Simulation summary

Formula & Symmetry & System & Theory & Remark & Highest phonon wavenumber at q = 0 (without LO–TO splitting) [cm⁻¹] & expt. \\
\hline
InBNAs & R3m & - & PBEsol & without LO-TO splitting & 944 & - \\
CdHg2Zn2Te5 & Imm2 & +2.25% uniaxial strain along [100] & r²SCAN & without LO-TO splitting & 173 & - \\
orthorhombic elemental gallium & No. 64 & (100) biaxial strain, ε = -0.5% & PBEsol & doubtful: the k-mesh, or the interpolation on it, may be too coarse; without LO-TO splitting & 240 & unstrained Ga (Cmce): highest zone-centre phonon = 246 cm⁻¹ (Raman scattering) \\
trigonal titanium disulphide & No. 164 & fixed TiSe$_{2}$ cell & rev-vdW-DF2 & without LO-TO splitting & 326 & - \\